Calculated properties

When beta-Nb2C (P-31m) is calculated with PBEsol, the density of states N(E) averaged over approximately E_F ± 0.2 eV is 0.470 states/eV per atom. When Y3AlO (Pm-3m) is calculated with PBEsol, the lowest ω_opt(Γ) (< 0 if imaginary) is 151.2 cm-1, the electron-phonon coupling parameter is 0.351 and the electron MFP at 300 K is 6.361 nm. We ran MEAM (force field) on Co3Mn (Pm-3m) (remark: without LO-TO splitting) and found that its highest-frequency Γ mode without LO–TO splitting is 241 cm-1. When In6Ir (P4/mmm) (+3% biaxial strain parallel to (110), zero out-of-plane strain) is calculated with PET-MAD-S 1.6 (machine-learned potential), the strain energy E_s is 14.77 meV atom⁻¹ and the direction-averaged in-plane stress σ_ip (positive for tension) is 2.988 GPa. We ran HSE12 on HfCaSb2 (R3m) and found that its volume is 28 Å³ per atom. When SnIn2CdSr (I4mm) is calculated with r2SCAN, the volume is 29 Å³ per atom. We ran PBEsol on Al2CuAsS2 (I-4m2) (remark: doubtful) and found that its low-frequency dielectric constant is 10. We ran PBEsol on B19 PdTi (applied [001]–[100] shear of +3.38%) and found that its lowest ω_opt(Γ) (< 0 if imaginary) is 78.53 cm-1. We ran r2SCAN+D3(BJ) on tantalum nitride (TaN) (P-62m) and found that its density of states N(E) averaged over approximately E_F ± 0.2 eV is 0.084 states/eV per atom. We ran MS2 on AlNi2Mg (Fm-3m) and found that its density of states N(E) averaged over approximately E_F ± 0.2 eV is 0.602 states/eV per atom and its mean Fermi velocity ⟨v_F⟩ is 5.244 10⁵ m/s. When PNO (Cc) is calculated with DSH, the theoretical energy gap is 8.6 eV. We ran r2SCAN on NaGe2H3O5 (P1) and found that its lowest ω_opt(Γ) (< 0 if imaginary) is 34.03 cm-1, its mean electronic dielectric constant ε_∞ is 2.692 and its isotropically averaged refractive index n(λ → ∞) is 1.641. We ran r2SCAN on CuAuRb2Se2 (C2/m) and found that its low-frequency dielectric constant is 7. When ordered Mg0.25Zn0.75O (R-3m) (at 8 GPa) is calculated with LDA, the volume is 9 Å³ per atom. When Ag2Pt3PdS6 (C2/m) is calculated with PBEsol, the polycrystalline shear modulus in the Voigt-Reuss-Hill approximation is 23.68 GPa, the VRH-averaged elastic modulus E is 64.25 GPa, the highest phonon frequency at q = 0 for the cell used in the calculation is 358.1 cm-1, the mixing energy relative to Pd2AgS3 and Pt2AgS3 in the P-3m1 structure is -2.758 meV atom⁻¹, the isotropic Poisson ratio (VRH) is 0.356 and the polycrystalline longitudinal elastic wave velocity v_l is 3.535 km s⁻¹. We ran PBEsol on Al2InN3 (I-4m2) and found that its lowest ω_opt(Γ) (< 0 if imaginary) is 156.6 cm-1, its direction-averaged lattice contribution to the thermal conductivity at 300 K is 89.14 W/(m K), its in-plane (⊥ c) lattice thermal conductivity at 300 K is 108.8 W/(m K) and its mean κ_lat of the monoisotopic crystal at T = 300 K is 89.72 W/(m K). When AgPtMn (I4mm) is calculated with PBEsol+DMFT, the largest lasting magnetic moment of any d shell in the paramagnetic regime is 3.873 μB and the largest equal-time local magnetic moment of any d shell is 3.977 μB. We ran PBEsol on KF (Fm-3m) and found that its volume is 19 Å³ per atom. As measured, it has a volume of 19.11 Å³/atom (diffraction). When Pb4SrSe5 (Immm) is calculated with MACE-MPA-0 (machine-learned potential), the compression modulus is 44 GPa. We ran PET-OMat-S (machine-learned potential) on AgNiY (Cmcm) and found that its compression modulus is 86 GPa. When GaInCu2Te4 (I-4) is calculated with PBEsol, the lowest ω_opt(Γ) (< 0 if imaginary) is 30.74 cm-1. We ran PBE0 on Ca4SrBaP4 (C2/m) and found that its polycrystalline transverse sound velocity is 2.952 km s⁻¹ and its Debye temperature from elastic constants is 315.2 K. When gallium tantalate (GaTaO4) (Cmmm) is calculated with PBEsol, the lowest ω_opt(Γ) (< 0 if imaginary) is 97.09 cm-1, the mean electronic dielectric constant ε_∞ is 5.155, the direction-averaged lattice contribution to the thermal conductivity at 300 K is 15.76 W/(m K), the mean κ_lat of the monoisotopic crystal at T = 300 K is 15.81 W/(m K) and the isotropically averaged refractive index n(λ → ∞) is 2.271. When Sc6SiGeC2 (Fm-3m) (+0.8% (001) biaxial strain) is calculated with HSE06, the volume is 17 Å³ per atom. We ran LDA on Co9TiTa2 (P-3m1) (+1.5% (0001) biaxial strain) and found that its density of states N(E) averaged over approximately E_F ± 0.4 eV is 1.307 states/eV per atom. We ran RPA@r2SCAN on TiRu3 (Pm-3m) and found that its E_form is -0.2 eV/atom. We ran WC on HfCd6O8 (Fm-3m) (remark: doubtful: it includes the strain energy of another functional's geometry) and found that its E_form is -1.7 eV/atom. We ran PBEsol on SrZrO2Se (P4mm) and found that its isotropically averaged refractive index n(λ → ∞) is 2.298 and its birefringence (n_e − n_o) is 0.219. We ran r2SCAN on SnScIO6 (P312) (remark: doubtful) and found that its conduction-band effective mass is 0.93 m_e. When FeCeGe3 (I4mm) is calculated with PBEsol (remark: doubtful: the average over energy may be far from the value at the Fermi level itself, and can even change the other way), the density of states N(E) averaged over approximately E_F ± 0.2 eV is 1.083 states/eV per atom. We ran HSE06+D3(BJ) on PtSnS2Se2 (C2/m) (+0.8% [001] uniaxial strain) and found that its volume is 22 Å³ per atom. We ran r2SCAN on ScBaSiF (P4/nmm) (-1.5% (100) biaxial strain) and found that its volume is 25 Å³ per atom.